First-principles data

Crystal	Symmetry	Case	Functional	Result	experimental value
TiRh	Pm-3m	on the lattice of FeRh	SevenNet-0 (machine-learned potential)	C11 241.8 GPa; C12 272.7 GPa; C44 66.51 GPa	-
GeSi11	Cm	-	GFN1-xTB (tight binding)	bulk modulus 82 GPa	-
Li16Ta2N8O	R-3	-	GGA-PBE	calculated minimum direct band gap 3.502 eV	-
Ag2Ba2CSe	P-6m2	-	PET-OMAD-S (machine-learned potential)	atomic volume 24.3 Å3/atom	-
α-PbO2-type titania	-	biaxial ε∥ = -3%, (010) plane	GFN1-xTB (tight binding)	atomic volume 8.9 Å3/atom	unstrained TiO2 (P42/mnm): volume 10.41 Å³/atom (diffraction)
vacancy-ordered double perovskite cesium titanium(IV) chloride	-	-	HSE	calculated bandgap 3.62 eV	Cs2TiCl6 (Fm-3m): optical gap 2.54 eV (film, optical absorption onset)
NbWO5	I4mm	-	GGA-PBE	atomic volume 18.7 Å3/atom	-
CuNiSb2	P-3m1	-	DFT-LDA	near-Fermi-level density of states (DOS, window half-width ≈ 0.2 eV) 0.398 states/eV per atom; mean carrier speed at the Fermi energy 7.024 10⁵ m/s	-
Ag6CSe	P-6m2	-	GGA-PBE	lattice parameter along the a axis 4.569 Å; c-axis lattice parameter 8.109 Å; ρ 8.363 g/cm^3; average nearest-neighbor distance 2.483 Å	-
MgZnO2	P-4m2	+2% biaxial strain in the (001) plane, other dimensions held	PBE+D4	calculated minimum direct band gap 1.687 eV	MgZnO2 (alloy, P63mc): band gap 4.5 eV (film)
ordered In0.5Ga0.5Te	-	2D sheet	GGA-PBEsol	lowest q = 0 optical phonon frequency ν_opt (minus sign if imaginary) 35.98 cm-1	-
GaInPSb	Pmm2	biaxial ε∥ = +1.2%, (100) plane	SevenNet-0 (machine-learned potential)	atomic volume 28.3 Å3/atom	-